When Ge1 Ir1 in Pnma, orthorhombic is calculated with RPA@r2SCAN, the formation energy is -0.31 eV/atom. In experiments on it, the formation enthalpy is -66.21 kJ/mol (direct synthesis calorimetry).

When Cu2 Te3 Zr1 in P2_1/m, monoclinic is calculated with vdW-DF3-opt2, the formation energy is -0.46 eV/atom.

When Co4 Ni1 Pt2 Ru1 in R-3m, rhombohedral is calculated with r2SCAN, the volume is 12.9 Å³/atom.

When Al1 As2 In3 N2 in Pmm2, orthorhombic is calculated with r2SCAN, the density of states within about 0.2 eV of the Fermi level is 0.134 states/eV per atom.

We ran MS-PBEl on Fe1 Ga2 Ti2 in P4/mbm, tetragonal and found that its theoretical band gap is 0.00 eV.

When Al2 B1 In2 P5 in I-4m2, tetragonal is calculated with r2SCAN+SOC, the theoretical smallest direct gap is 0.946 eV.

When Ir3 Nb4 Pt1 in P2/m, monoclinic (under 5 GPa) is calculated with r2SCAN, the density of states within about 0.2 eV of the Fermi level is 0.751 states/eV per atom.

We ran PET-OMAD-S (machine-learned potential) on Al1 Au3 O6 in C2/m, monoclinic (uniaxially strained by -0.5% along [010]) and found that its volume is 12.1 Å³/atom.

When Cu4 Zn1 Zr1 in F-43m, cubic is calculated with RPA@r2SCAN, the formation energy is -0.16 eV/atom.

We ran PBEsol on Bi1 Mn3 in Cmcm, orthorhombic and found that its magnetic moment is 1.02 μB/atom.

We ran HSE06 on As3 Ga6 P2 Sb1 in Cm, monoclinic (uniaxially strained by +3% along [001]) and found that its theoretical band gap is 0.61 eV.

We ran PBEsol+DMFT on Rh1 Sr2 Zn1 in Amm2, orthorhombic and found that its theoretical band gap is 0.00 eV.

We ran PET-MAD-S 1.6 (machine-learned potential) on Al1 As1 In2 N2 in Cm, monoclinic and found that its formation energy is -0.39 eV/atom.

When Co2 Mg1 Zr1 in Fm-3m, cubic ((110)-plane biaxial strain: +1.5%) is calculated with r2SCAN, the density of states within about 0.2 eV of the Fermi level is 0.310 states/eV per atom, the mean Fermi velocity is 3.214 10⁵ m/s, the energy relative to the unstrained cell is 5.233 meV/atom and the mean in-plane stress, positive in tension is 3.930 GPa.

When Hf3 O8 Zr1 in I-42m, tetragonal ((001)-plane biaxial strain: +1%) is calculated with HSE06@PBE, the theoretical smallest direct gap is 6.361 eV.

When Ni2 Sc7 Te2 in Imm2, orthorhombic (uniaxially strained by +1.5% along [100]) is calculated with PBEsol, the density of states within about 0.4 eV of the Fermi level is 0.962 states/eV per atom, the energy relative to the unstrained cell is 1.364 meV/atom and the uniaxial stress, positive in tension is 1.374 GPa.

We ran MGGAC on H6 Pd1 Rb2 in Fm-3m, cubic (+1% biaxial strain parallel to (001), zero out-of-plane strain) and found that its theoretical smallest direct gap is 4.299 eV.

When Co1 Mn1 V6 in Cmmm, orthorhombic (under 5 GPa) is calculated with r2SCAN+rVV10, the density of states within about 0.4 eV of the Fermi level is 0.804 states/eV per atom.

When Li3 Ni1 O2 in P4_2/mnm, tetragonal is calculated with rSCAN, the magnetic moment is 0.17 μB/atom.

We ran HSE06+D3 on hexachlorobenzene (C6Cl6) and found that its theoretical smallest direct gap is 4.648 eV.

We ran r2SCAN on B1 Os6 Si2 in P-62m, hexagonal and found that its volume is 12.7 Å³/atom.

When Ag1 Au1 Pd8 in P2/m, monoclinic (at the lattice parameters of Cu8AgAu) is calculated with PBEsol, the bulk modulus is 435 GPa.

When Na1 Nb1 O6 W1 in P-42_1m, tetragonal ((001)-plane biaxial strain: -1%) is calculated with PBEsol, the electron effective mass is 0.87 m_e.

When Au1 In1 S2 in Pna2_1, orthorhombic is calculated with HSE06, the theoretical smallest direct gap is 2.778 eV and the median energy of the optical transitions is 5.916 eV.